{"compound": "CFN", "space_group": "I4mm", "method": "optB88-vdW", "formation energy per atom [eV per atom]": -0.1}
{"compound": "PrMo2Si2C", "space_group": "P4/mmm", "system": "-2.25% biaxial strain parallel to (001)", "method": "PBEsol", "N(E) within ~0.2 eV of EF [states/eV per atom]": 0.529, "energy relative to the unstrained structure [meV/atom]": 23.90, "⟨σ∥⟩ (tension positive) [GPa]": -10.98}
{"compound": "MnCu5P", "space_group": "P4/mmm", "method": "HSE06", "N(E) within ~0.2 eV of EF [states/eV per atom]": 0.246, "spin polarization ratio near the Fermi energy [%]": -0.83, "highest spin moment of any atom [Bohr magnetons]": 4.331}
{"compound": "URh2Si2", "space_group": "P4/nmm", "method": "HSE06", "N(E) within ~0.2 eV of EF [states/eV per atom]": 0.337, "spin polarization ratio near the Fermi energy [%]": -19.83, "highest spin moment of any atom [Bohr magnetons]": 2.051, "expt.": "URh2Si2 (ThCr2Si2 type, I4/mmm): ordered moment 1.95 μB (for U)"}
{"compound": "MnFeSi2", "space_group": "P4/mmm", "method": "LDA", "remark": "doubtful: it includes the strain energy of another functional's geometry", "formation energy per atom [eV per atom]": -0.6}
{"compound": "YGaO3", "space_group": "P4mm", "system": "on the lattice of BiGaO3", "method": "HSE06+BSE", "RI at 589 nm (incl. excitons)": 2.080}
{"compound": "In3AsS3", "space_group": "Cm", "method": "HSE06", "calculated Eg [eV]": 1.2}
{"compound": "LiIr2CuO6", "space_group": "R3", "system": "in the LiIr2AgO6 lattice", "method": "LDA", "N(E) within ~0.2 eV of EF [states/eV per atom]": 0.675}
{"compound": "Cr2CoB2", "space_group": "Immm", "method": "LAK", "N(E) within ~0.2 eV of EF [states/eV per atom]": 0.690}
{"compound": "α-PbO", "method": "vdW-DF-cx", "volume [Å3/atom]": 20, "expt.": "volume 19.67 Å³/atom (182 K, diffraction)"}
{"compound": "LaGa2", "space_group": "P6/mmm", "system": "-1% axial strain in the [1-100] direction", "method": "HSE06", "min. optical phonon freq. at Γ (imag. as negative) [cm^-1]": 63.33}
{"compound": "NaAuTe2", "space_group": "C2/m", "method": "MACE-MPA-0 (machine-learned potential)", "remark": "doubtful: it relaxed to a cell whose proportions differ from the given one's by over 8%", "Hill shear modulus [GPa]": 6.50, "VRH Young's modulus [GPa]": 17.70, "ν (Hill average)": 0.362, "longitudinal sound velocity vl (polycrystalline) [km/s]": 2.273, "aggregate shear-wave velocity VS [km/s]": 1.057, "Debye temperature derived from elastic moduli [K]": 109.5}
{"compound": "Th2NAsO", "space_group": "P2/m", "method": "MACE-MPA-0+D3(BJ) (machine-learned potential)", "volume [Å3/atom]": 19}
{"compound": "C10H6Cl2N2S2", "space_group": "P-1", "system": "at 4 gigapascals", "method": "PBEsol+D3(BJ)", "calculated Eg [eV]": 1.6}
{"compound": "NiPd2Co", "space_group": "I4/mmm", "method": "PET-OMat-S (machine-learned potential)", "formation energy per atom [eV per atom]": 0.0}
{"compound": "C4Cl6", "space_group": "C2/m", "method": "HSE06+BSE", "binding energy Eb of the lowest-energy direct exciton [eV]": 2.412, "E_opt (first bright exciton) [eV]": 3.997, "RI at 589 nm (incl. excitons)": 1.768}
{"compound": "Pd4Cu", "space_group": "I4/m", "method": "r2SCAN", "N(E) within ~0.2 eV of EF [states/eV per atom]": 1.541}
{"compound": "Al6BAs7", "space_group": "R3m", "method": "r2SCAN", "volume [Å3/atom]": 22}
{"compound": "VFeCoAg", "space_group": "Pmmm", "method": "WC", "remark": "doubtful", "total magnetic moment per atom [μB per atom]": 0.2}
{"compound": "Ge2AlTaO6", "space_group": "R-3", "method": "r2SCAN+rVV10", "lattice constant a [Å]": 4.955, "unit cell dimension c [Å]": 38.86, "mass per unit volume [g/cm³]": 5.416, "nearest-neighbor distance averaged over all atoms [Å]": 1.925}
{"compound": "Nb2Au4Cd3", "space_group": "P-3m1", "system": "on the lattice of Zr2Au4Cd3", "method": "PBEsol", "elastic stiffness coefficient c33 [GPa]": 138.5, "elastic stiffness coefficient c44 [GPa]": 26.09, "ν (Hill average)": 0.380, "longitudinal sound velocity vl (polycrystalline) [km/s]": 3.355, "aggregate shear-wave velocity VS [km/s]": 1.476, "Debye temperature derived from elastic moduli [K]": 186.5}
{"compound": "B2Al2NP3", "space_group": "P3m1", "system": "+1% uniaxial strain along [11-20], other dimensions held", "method": "r2SCAN", "remark": "doubtful: the gap is so narrow that the bands may be crossed or inverted", "calculated Eg [eV]": 0.0}
{"compound": "Si8C2SnGe5", "space_group": "Fmm2", "method": "PBEsol", "volume [Å3/atom]": 19}
{"compound": "Co3NiCu2", "space_group": "P4mm", "system": "+1% biaxial strain parallel to (001)", "method": "LDA", "total magnetic moment per atom [μB per atom]": 0.9}
{"compound": "BaLaO6I", "space_group": "P312", "method": "PBEsol+SOC", "calculated Eg [eV]": 2.1}
{"compound": "NiFe8Pt3", "space_group": "P2/m", "method": "PBEsol", "mass per unit volume [g/cm³]": 12.26, "nearest-neighbor distance averaged over all atoms [Å]": 2.544, "lattice constant a [Å]": 5.172, "lattice parameter b [Å]": 3.660, "unit cell dimension c [Å]": 8.219, "β angle of the conventional unit cell [deg]": 108.3}
{"compound": "ordered Hf0.5Ti0.5Pd2", "space_group": "Pmma", "method": "OFR2", "calculated Eg [eV]": 0.0}
{"compound": "BaCdO2", "space_group": "P4/nmm", "method": "mTASK", "remark": "doubtful", "directionally averaged hole effective mass (harmonic mean) [m₀]": 1.096}
{"compound": "TiS2", "space_group": "Pa-3", "method": "r2SCAN+D3(BJ)", "mass per unit volume [g/cm³]": 3.499, "nearest-neighbor distance averaged over all atoms [Å]": 2.446, "lattice constant a [Å]": 5.968, "closest interatomic contact involving titanium [Å]": 2.446, "expt.": "TiS2 (hexagonal, P-3m1): density 3.22 g/cm³"}
{"compound": "TiTa4Mn5", "space_group": "P4/mmm", "method": "HSE06", "elastic stiffness coefficient c33 [GPa]": 492.4, "elastic stiffness coefficient c44 [GPa]": 107.8, "ν (Hill average)": 0.260, "longitudinal sound velocity vl (polycrystalline) [km/s]": 5.823, "aggregate shear-wave velocity VS [km/s]": 3.314, "Debye temperature derived from elastic moduli [K]": 456.4}
{"compound": "ScZrBi", "space_group": "I4/mmm", "system": "-3% biaxial strain parallel to (110)", "method": "MACE-MPA-0 (machine-learned potential)", "volume [Å3/atom]": 23}
{"compound": "C2H4N2O2", "space_group": "P21/c", "method": "HISS+SOC", "calculated Eg [eV]": 5.5}